Computed values

Task: estimate the PBE result for B2SbN (P-4m2).
Answer: theoretical band gap 0.00 eV

Q: What does LDA give for ordered HfS₀.₅Se₁.₅ (#164) (P-3m1 atomic arrangement with 12% mixed pairs)?
A: The theoretical band gap is 0.15 eV.
When HfS0.5Se1.5 (alloy, P-3m1) is measured, the band gap is 1.35 eV (300 K, optical absorption edge).